{"formula": "HfZr2Ag", "sg": "P4/mmm", "case": "+2% biaxial strain in the (110) plane", "xc": "HSE12", "mean density of states in a window of roughly ±0.2 eV centred on EF [states/eV per atom]": 0.466, "average Fermi velocity [10⁵ m/s]": 3.577}
{"formula": "Sc2BiS", "sg": "R-3m, no. 166", "xc": "MACE-MPA-0 (machine-learned potential)", "single-crystal elastic constant C44 [GPa]": 55.44, "Poisson's ratio νH in the Hill approximation": 0.293, "longitudinal sound speed in the polycrystalline material [km s⁻¹]": 4.461, "polycrystalline shear wave velocity [km s⁻¹]": 2.415, "Debye temperature from elastic wave velocities [K]": 286.7}
{"formula": "Pt3Ag5", "sg": "Cmmm", "xc": "HSE06", "remark": "doubtful: it includes the strain energy of another functional's geometry", "relative energy vs. the R-3m polymorph [meV atom⁻¹]": 42.34}
{"formula": "Sr2Ca2Sb2Te", "sg": "I4/mmm, no. 139", "xc": "PBEsol", "lowest zone-centre optic mode frequency (negative when imaginary) [cm⁻¹]": -45.38}
{"formula": "TiFe4In", "sg": "F-43m, no. 216", "xc": "MS-B86bl", "remark": "doubtful", "mean density of states in a window of roughly ±0.2 eV centred on EF [states/eV per atom]": 0.606, "spin polarization ratio near the Fermi energy [%]": 9.43, "largest local magnetic moment (spin contribution) [μB]": 2.100}
{"formula": "stannite-type Cu2ZnSiS4", "case": "(110) biaxial strain, ε = -1.6%", "xc": "r2SCAN", "atomic volume [Å³ per atom]": 17.5, "experimental value": "unstrained Cu2ZnSiS4 (Pmn21): volume 18.26 Å³/atom (296 K, diffraction)"}
{"formula": "AgNaZn3O4", "sg": "Cm, no. 8", "xc": "MACE-MPA-0 (machine-learned potential)", "remark": "without LO-TO splitting", "ω_max(Γ) [cm⁻¹]": 528}
{"formula": "Ba6Ni5O15", "sg": "R32, no. 155", "case": "pressurized to 9 GPa", "xc": "mBJ", "largest local magnetic moment (spin contribution) [μB]": 1.784}
{"formula": "RbLiZnTe2", "sg": "I-4m2, no. 119", "case": "in the unit cell of KLiZnTe2", "xc": "EV93", "conduction-band effective mass [m₀]": 0.23}
{"formula": "In4BP3As2", "sg": "Imm2, no. 44", "xc": "r2SCAN", "mass density [g/cm^3]": 5.067, "⟨dNN⟩ [Å]": 2.361, "lattice parameter a [Å]": 4.017, "unit cell dimension b [Å]": 20.38, "lattice parameter c [Å]": 5.708, "⟨dNN⟩ (B site, 4-fold coordination) [Å]": 2.133}
{"formula": "Sn5Ge10Pb", "sg": "P3m1", "case": "-1% biaxial strain in the (0001) plane", "xc": "PBEsol", "remark": "doubtful", "strain energy per atom [meV atom⁻¹]": 2.248}
{"formula": "NiTa2O6", "sg": "Cmmm, no. 65", "xc": "LDA", "remark": "not the ground state", "net magnetic moment μ [μB/atom]": 0.22}
{"formula": "Ti2CrRu", "sg": "Fm-3m, no. 225", "xc": "TM", "ΔEf [eV atom⁻¹]": -0.33}
{"formula": "GeSb2Se4", "case": "freestanding sheet", "xc": "LDA", "remark": "doubtful: the gap is so narrow that the bands may be crossed or inverted", "calculated Eg [eV]": 0.02}
{"formula": "SrAsF", "sg": "Cmcm, no. 63", "case": "in the unit cell of BaAsF", "xc": "PBEsol+D3(BJ)", "calculated Eg [eV]": 0.00}
{"formula": "alpha-BiFeO3", "case": "+5.4% shear, axes [1-100] and [11-20]", "xc": "r2SCAN+rVV10", "conduction-band effective mass [m₀]": 4.22}
{"formula": "Rb2YBiS4", "sg": "P2/m", "xc": "HSE06", "calculated Eg [eV]": 2.74}
{"formula": "Al6TeSe2S3", "sg": "P3m1", "xc": "r2SCAN+D3(BJ)", "atomic volume [Å³ per atom]": 24.2}
{"formula": "Ag2NiCu2Al5", "sg": "Cm", "xc": "r2SCAN", "mean radius of the first coordination shell around the silver site [Å]": 2.770}
{"formula": "Pb6S2SeTe3", "sg": "C2/m", "xc": "r2SCAN0", "calculated minimum direct band gap [eV]": 1.857}
{"formula": "Pt2PdNi3", "sg": "P2/m, no. 10", "xc": "MACE-MPA-0 (machine-learned potential)", "VRH shear modulus G [GPa]": 81.70, "Young's modulus E in the Hill approximation [GPa]": 216.8, "Poisson's ratio νH in the Hill approximation": 0.327, "longitudinal sound speed in the polycrystalline material [km s⁻¹]": 4.766, "polycrystalline shear wave velocity [km s⁻¹]": 2.419, "Debye temperature from elastic wave velocities [K]": 340.4}
{"formula": "NaCdCO3F", "sg": "P-6m2, no. 187", "xc": "r2SCAN", "remark": "doubtful", "orientationally averaged effective hole mass (harmonic average) [m₀]": 6.264}
{"formula": "Sr2ZnGeN", "sg": "P21/m, no. 11", "xc": "HSE06", "remark": "without LO-TO splitting", "ω_max(Γ) [cm⁻¹]": 571}
{"formula": "InGaAlN3", "sg": "P3m1", "xc": "PBEsol", "single-crystal elastic constant C33 [GPa]": 360.4, "single-crystal elastic constant C44 [GPa]": 66.85, "Poisson's ratio νH in the Hill approximation": 0.289, "estimated Vickers hardness (empirical correlation) [GPa]": 12.44, "longitudinal sound speed in the polycrystalline material [km s⁻¹]": 7.001, "polycrystalline shear wave velocity [km s⁻¹]": 3.811}
{"formula": "Ba3Mn2FeO9", "sg": "P3m1, no. 156", "case": "(0001) biaxial strain, ε = +1.5%", "xc": "MACE-MPA-0 (machine-learned potential)", "remark": "doubtful", "strain energy per atom [meV atom⁻¹]": 4.464, "average of the two in-plane principal stresses (tension taken as positive) [GPa]": 3.534}
{"formula": "TaTi3C2Si2", "sg": "Pmm2, no. 25", "xc": "MACE-MPA-0 (machine-learned potential)", "bulk modulus K [GPa]": 143}
{"formula": "Cs2CuNiCl6", "sg": "P-3m1", "case": "on the lattice of Rb2CuNiCl6", "xc": "PBEsol", "net magnetic moment μ [μB/atom]": 0.20}
{"formula": "Ga4NAs3", "sg": "Cm, no. 8", "case": "+2.25% shear, axes [010] and [100]", "xc": "MACE-MPA-0 (machine-learned potential)", "strain energy per atom [meV atom⁻¹]": 0.793, "shear stress [GPa]": 0.555}
{"formula": "Rb2PdS2", "sg": "Cmc21, no. 36", "xc": "vdW-DF-C09", "conduction-band effective mass [m₀]": 0.81}
{"formula": "Ru2Co3Si10", "sg": "R-3m, no. 166", "xc": "PET-OMat-S (machine-learned potential)", "bulk modulus K [GPa]": 155}
{"formula": "CuCl2", "case": "freestanding sheet, in-plane uniaxial ε = -1.2%, ⊥ shortest lattice translation", "xc": "r2SCAN", "remark": "doubtful", "net magnetic moment μ [μB/atom]": 0.33}
{"formula": "body-centered cubic Ni", "xc": "r2SCAN", "mean density of states in a window of roughly ±0.2 eV centred on EF [states/eV per atom]": 1.383, "average Fermi velocity [10⁵ m/s]": 3.102, "spin polarization ratio near the Fermi energy [%]": -79.15, "largest local magnetic moment (spin contribution) [μB]": 0.663, "experimental value": "Ni (fcc, Fm-3m): ordered moment 0.6 μB (for Ni, 0 K, neutron diffraction)"}